First-principles data

According to DFT-PBEsol, rhombohedral Ti4TaC5 (R-3m, No. 166) (-0.75% biaxial strain parallel to (0001)) has a strain normal to the (0001) plane of 0.439 %.
According to DFT-r2SCAN, trigonal NiFe2 (P-3m1, No. 164) has a volume of 12 Å³ per atom.
According to DFT-PBEsol, trigonal Ga3AsSb2 (P3m1, No. 156) (uniaxial [1-100] strain of +3.6%) has a density of states within about 0.2 eV of the Fermi level of 0.034 states/eV per atom, an energy relative to the unstrained cell of 8.438 meV/atom and a uniaxial stress, positive in tension of 2.932 GPa.
According to DFT-PBEsol, monoclinic AlGaAsSb (C2/m, No. 12) has a computed band gap of 0.0 eV.
According to DFT-PBEsol, monoclinic MoHf4W3Si8 (Pm, No. 6) has a density of 10.67 g/cm³, a mean distance to the nearest neighbour of 2.518 Å, a lattice constant a of 6.282 Å, a lattice constant b of 3.963 Å, a lattice constant c of 9.915 Å and a β of the conventional cell of 90.31 °.
Experiment gives Ni (Fm-3m) a bulk modulus of 177.3 GPa (293 K, unmagnetised, soft). According to DFT (LDA), fcc Ni has a bulk modulus of 257 GPa.
At the DFT-PBEsol level, CuAu-ordered In0.5Ga0.5Sb shows a formation energy of -0.1 eV per atom.
Experiment gives GeO2 (P42/mnm) a volume of 9.26 Å³/atom (diffraction). According to DFT-PBEsol, GeO2 (Fddd) has a volume of 17 Å³ per atom.